Simulation summary

When TlCdCl3 (space group Pnma) is calculated with DFT (r2SCAN), the G is 10 GPa and the elastic modulus (E) is 28 GPa. When hexagonal Ba1 Cd1 Tl1 (space group No. 194) is calculated with DFT (r2SCAN), the volume is 33.7 A^3/atom. We ran DFT (r2SCAN) on monoclinic Be7 Ni11 P2 (space group No. 12) and found that its volume is 9.3 A^3/atom. We ran r2SCAN+U on tetragonal F6 Fe2 K1 (space group No. 129) and found that its maximum on-site magnetic moment is 4.03 Bohr magnetons, its net magnetization is 0.09 T and its FM stabilisation energy against the most favourable competing order is -87 meV per magnetic atom. When hexagonal B1 Nd1 Ni4 (space group No. 191) is calculated with DFT (PBE), the volume is 13.0 A^3/atom. When it is measured, the volume is 12.74 Å³/atom (diffraction). We ran DFT (LDA) on hexagonal Ni1 Si1 Ti1 (space group No. 189) (compare: structure) and found that its DFT-LDA atomic volume is 12.44 A^3/atom, its energy of formation ΔEf (DFT-LDA) is -0.883 eV/atom and its LDA max. site moment is 0.00 Bohr magnetons. In the lab, Ni1 Si1 Ti1 (Pnma) shows a volume of 13.19 Å³/atom (diffraction). When orthorhombic Cr1 Cs2 O4 (space group No. 36) is calculated with DFT (r2SCAN) (remark: the crystal is unstable), the ΔE for O₂ release is 5.18 eV per molecule. We ran r2SCAN+rVV10 on CsYS2 (space group R-3m) and found that its ρ_calc is 4.14 g/cm³, its decomposition energy (negative if stable) is -109 meV atom⁻¹ and its cohesive energy (E_coh) is 5.00 eV/atom. When trigonal Ca1 Ga2 Pr3 (space group No. 164) is calculated with DFT (r2SCAN) (remark: 4f moments left out; the magnetic order is undecided), the maximum on-site magnetic moment is 0.29 Bohr magnetons, the net magnetization is 0.05 T, the absolute DOS spin polarization at EF is 68 % and the FM stabilisation energy against the most favourable competing order is -1 meV per magnetic atom. When monoclinic Bi2 Li8 O7 (space group No. 8) is calculated with DFT (r2SCAN), the decomposition energy (negative if stable) is 39 meV atom⁻¹. We ran r2SCAN+rVV10 on triclinic Mo2 O11 V2 (space group No. 2) and found that its net spin moment is 0.00 μB per atom. We ran r2SCAN+rVV10 on orthorhombic Bi1 Cl1 Pt1 Te1 (space group No. 29) and found that its ρ_calc is 8.94 g/cm³, its decomposition energy (negative if stable) is 146 meV atom⁻¹ and its cohesive energy (E_coh) is 3.63 eV/atom.